Calculated properties

| Formula | Space group | experiment | Theory | Remark | E_f [eV atom⁻¹] |
|---|---|---|---|---|---|
| α-MnS | Fm3̄m, no. 225 | formation enthalpy = -213.4 kJ/mol (298 K, Mills's evaluation of mainly calorimetric measurements) | r²SCAN | not the ground state | -1.05 |
| TiMo₂N₃ | P6̄m2, no. 187 | - | PET-OMat-S (machine-learned potential) | - | -0.83 |
| GaSe | P-6m2 | formation enthalpy = -159 kJ/mol (298 K) | PBE+D3(BJ) | - | -0.56 |
| Pt3Mg3Ga2 | Pmm2 | - | GGA-PBE | - | -0.50 |